Simulation summary

| Formula | Space group | System | Functional | Cell volume per atom [Å3/atom] | measured |
|---|---|---|---|---|---|
| Nb3AsP2 | Cm | (010) plane strained biaxially by -1% | PET-MAD-S 1.6 (machine-learned potential) | 16.3 | - |
| Nb2GeS | Imm2 | - | SevenNet-0 (machine-learned potential) | 16.9 | - |
| cobalt platinum silicide Co3PtSi8 | Cmmm | under 4 GPa | GFN1-xTB (tight binding) | 14.2 | - |
| strontium lead titanium oxide SrPbTi2O6 | I4mm | -1.5% uniaxial deformation along [100] | DFT-PBE | 13.5 | - |
| molybdenum niobium nitride MoNb7N8 | Pmmm | - | vdW-DF-C09 | 10.6 | - |
| ruthenium chromium oxide RuCrO4 | Pc | - | PBE+U | 10.6 | - |
| NbTa3O8 | Cm | - | DFT-r2SCAN | 13.0 | - |
| Pb4SSe2Te | Pmm2 | under 1.5 GPa | GFN1-xTB (tight binding) | 26.6 | - |
| SiO2 | C2221 | - | WC | 15.6 | volume 15.08 Å³/atom (diffraction) |
| Ca-Ag-In compound CaAgIn10 | P6/mmm | - | DFT-PBE | 29.6 | - |
| barium tin hafnium oxide BaSnHf2O6 | P4/mmm | under 10 GPa | SevenNet-0 (machine-learned potential) | 13.8 | - |
| TiSi2O6 | C2 | - | DFT-PBEsol | 14.7 | - |